We ran r2SCAN on Co2NiPd (P4/nmm, No. 129) and found that its net magnetic moment is 1.2 μB/atom.
Experiment gives unstrained MnGe (cubic B20 (FeSi type), P213) a saturation moment per atom of 1 μB (ceramic, high-field magnetisation). We ran HSE06 on MnGe (P213) (-3% uniaxial strain along [001]) and found that its net magnetic moment is 1.3 μB/atom.
We ran r2SCAN on YMn3Ga9 (C2/m, No. 12) (+3% uniaxial strain along [001]) and found that its net magnetic moment is 0.7 μB/atom.
When MgY2Ni9 (R3m, No. 160) (+1.5% biaxial strain in the (10-10) plane) is calculated with HSEsol, the net magnetic moment is 0.3 μB/atom.
We ran HSE06 on NiVO4 (C2/m, No. 12) (+3% uniaxial strain along [010]) and found that its net magnetic moment is 0.2 μB/atom.
In the lab, unstrained BaFeO3 (cubic perovskite, Pm-3m) shows a saturation moment per atom of 0.7 μB (powder, in a saturating field, magnetisation). We ran r2SCAN on cubic BaFeO3 (Pm-3m) (+2.4% uniaxial strain along [111]) and found that its net magnetic moment is 0.8 μB/atom.
When unstrained Fe2O3 (γ) is measured, the saturation moment per atom is 0.48 μB (0 K). We ran HSE06 on post-perovskite Fe2O3 (Cmcm, No. 63) (+2.4% biaxial strain in the (010) plane) and found that its net magnetic moment is 2.0 μB/atom.
When CrPt12Zn3 (P4/mmm, No. 123) (-1.5% biaxial strain in the (001) plane, other dimensions held) is calculated with HSE06, the net magnetic moment is 0.2 μB/atom.
We ran r2SCAN+rVV10 on Co2SbO6 (P-31m, No. 162) and found that its net magnetic moment is 0.1 μB/atom.
When BaInVF6 (P3m1, No. 156) (spins up-up-down) is calculated with EV93, the net magnetic moment is 0.1 μB/atom.
When MgV2P2O10 (C2/m) (+1% uniaxial strain along [010]) is calculated with PBEsol, the net magnetic moment is 0.1 μB/atom.
When Co2PtPd (P4/mmm, No. 123) (+1% uniaxial strain along [001], other dimensions held) is calculated with PBEsol, the net magnetic moment is 1.1 μB/atom.
Measurements on MnGaGe (P4/nmm) find a net moment of 0.553 μB/atom (at 4.2 K, from the saturation magnetisation). When MnGaGe (P4/nmm, No. 129) (spins ferromagnetic) is calculated with r2SCAN, the net magnetic moment is 1.0 μB/atom.
When NiBiO4 (I41md) is calculated with OFR2, the net magnetic moment is 0.2 μB/atom.
When Fe2Mn (C2/m, No. 12) is calculated with HSE06, the net magnetic moment is 0.0 μB/atom.
We ran r2SCAN on MnFeGe (P63/mmc, No. 194) (at 9 GPa) and found that its net magnetic moment is 1.8 μB/atom.